First-principles data

[DFT-r2SCAN] gold indium antimonide Au₃In₄Sb₂ (space group P3m1), substitutional Zn impurity at the Au site (next to 7 In and 1 Sb), substitution level 1/12 (remark: doubtful): energy of substitution = 0.8 eV
[r2SCAN+rVV10] SnGe₂Te₃ (space group P3m1): unit-cell edge length a = 4.257 Å, cell length c = 11.07 Å
[rMS-RPBEl] intermetallic Zr₅FePt₂ (space group Pbam), (010) facet, thickness t = 10.3 Å: average DOS within approximately ±0.2 eV of the Fermi level = 0.901 states/eV per atom
[DFT-r2SCAN] V6WSi (space group Pm-3), Ti substituting for V, 1 in 24: energy of substitution = 0.2 eV
[DFT-r2SCAN] Mg₄Hg₆Te₃S₅Se₂ (space group C2): average volume per atom = 28 Å3/atom
[DFT-HSE06] ordered Sn₀.₂₅Si₀.₂₅Ge₀.₅ (space group Imm2), (010) facet, film thickness: 13.6 Å, termination: H: calculated VBM–CBM gap = 0.5 eV
[DFT-PBEsol] chromium manganese iridium silicide CrMnIrSi (space group F4̄3m), (110) facet, thickness t = 4.1 Å: work function Φ = 4.5 eV
[DFT-r2SCAN] barium cobalt oxide Ba₅Co₅O₁₄ (space group P3̄m1), substitutional S impurity at the O site (site 1 of 3), substitution level 1/14 (remark: doubtful): energy of substitution = 1.8 eV
[DFT-r2SCAN] AlSi2O6 (space group C222), neutral H interstitial, 36-atom cell: average DOS within approximately ±0.4 eV of the Fermi level = 0.508 states/eV per atom
[MGGAC] hexagonal BiPO4 (space group P3121), Sb substituting for P, 1 in 6: calculated largest eigenvalue gap in the neighborhood of the Fermi level = 3.724 eV, calculated E_gap (HOMO-LUMO) = 3.724 eV; vs experiment: undoped BiPO4 (P21/c): band gap = 4.49 eV (powder, diffuse reflectance)
[HSE03] titanium tantalum niobium carbide TiTaNb₂C₃ (space group R3m), (112̄0) facet, thickness t = 4.7 Å: average DOS within approximately ±0.2 eV of the Fermi level = 0.506 states/eV per atom
[DFT (LDA)] strontium palladium silver silicide SrPdAgSi₂ (space group I4̄m2): average DOS within approximately ±0.2 eV of the Fermi level = 0.442 states/eV per atom